{"compound": "MnCoPd3Pt3", "space_group": "P-4m2", "system": "copper substituting for palladium (Cu_Pd) (next to 4 Co, 4 Pd and 4 Pt), 16.7% Cu", "method": "GGA-PBE", "density of states within about 0.4 eV of the Fermi level [states/eV per atom]": 1.059, "spin polarisation near the Fermi level [%]": -29.12, "net spin moment of the cell [μB]": 14.4, "largest spin moment on one atom [μB]": 3.639}
{"compound": "graphite (C)", "space_group": "P6_3/mmc", "method": "rev-vdW-DF2", "volume [Å³ per atom]": 8.7, "experiment": "volume = 8.82 Å³/atom (diffraction)"}
{"compound": "GeSiN2O", "space_group": "Cc", "method": "PBE+D3(BJ)", "formation energy [eV per atom]": -1.11}
{"compound": "Tl3SbS3", "space_group": "R3m", "method": "GGA-PBE", "mean electron effective mass [electron masses]": 0.37, "experiment": "electron mass = 0.12 m_e (10 K, from exciton line shapes in wavelength-modulated reflection)"}
{"compound": "SrSnNCl", "space_group": "R3m", "method": "PBE+D3(BJ)", "lattice constant a [Å]": 3.673, "lattice constant c [Å]": 22.88}
{"compound": "(11-20)-oriented Y2ScAlO6 surface", "space_group": "P-6m2", "system": "3.5 Å film", "method": "GGA-PBEsol", "surface energy [J/m²]": 1.04}
{"compound": "Hf2Ti5N7", "space_group": "C2/m", "method": "GGA-PBE", "remark": "doubtful: it includes the strain energy of another functional's geometry", "formation energy [eV per atom]": -1.72}
{"compound": "(11-20)-oriented ordered In0.4Ga0.6P surface", "space_group": "R3m", "system": "5.9 Å film", "method": "rSCAN", "remark": "doubtful: it includes the strain energy of another functional's geometry", "surface energy [J/m²]": 0.81}